When the rubidium gold chloride Rb3AuCl2 in Immm is calculated with r2SCAN meta-GGA, the volume is 38.1 Å³/atom. When the barium strontium calcium antimonide Ba2SrCaSb2 in P-4m2 is calculated with HSE06 hybrid DFT, the volume is 39.1 Å³/atom. We ran DFT (PBEsol) on the tin lead silicide Sn5Pb2Si3 in R3m and found that its volume is 30.2 Å³/atom. We ran HSE06 hybrid DFT on the Ag-Sn compound Ag5Sn in C2 ((100) plane strained biaxially by -1%) and found that its volume is 18.4 Å³/atom. We ran HSE06 hybrid DFT on the Mg-La compound MgLa2 in P4/mmm and found that its volume is 34.2 Å³/atom. When the vanadium hafnium niobium carbide VHfNbC3 in P-3m1 is calculated with DFT (PBEsol), the volume is 10.6 Å³/atom. When the Ni-Ga-Sn compound Ni2Ga2Sn in P-3m1 ((0001) plane strained biaxially by -1.5%) is calculated with r2SCAN meta-GGA, the volume is 14.9 Å³/atom. We ran r2SCAN meta-GGA on GdCo2Si2 in I4/mmm and found that its volume is 14.6 Å³/atom. We ran DFT (PBEsol) on In4N2PSb in P3m1 (-2% biaxial strain in the (0001) plane) and found that its volume is 21.2 Å³/atom. When the strontium calcium nickel carbide SrCa3Ni4C4 in I-42m is calculated with r2SCAN meta-GGA, the volume is 16.3 Å³/atom. When Al4NAs2Bi in I-4 is calculated with SevenNet-l3i5 (machine-learned potential), the volume is 21.1 Å³/atom. We ran DFT-LDA on orthorhombic PtSi in Pnma (+3% biaxial strain in the (100) plane) and found that its volume is 15.2 Å³/atom. Experimentally, unstrained PtSi (Pnma) has a volume of 14.95 Å³/atom (diffraction). When Li2PbGeCl6 in R3 is calculated with HISS, the volume is 25.1 Å³/atom. We ran DFT (PBEsol) on Sr2CAs2ClBr in Cm (ε_[010] = -0.5%, uniaxial) and found that its volume is 28.4 Å³/atom. When the Ta-Ru-Al compound TaRu5Al4 in P4/mmm is calculated with BEEF-vdW, the volume is 14.2 Å³/atom. When the Mg-W-Rh compound MgWRh2 in P4/mmm ((100) plane strained biaxially by +4.5%) is calculated with PET-OMAD-S (machine-learned potential), the volume is 15.6 Å³/atom.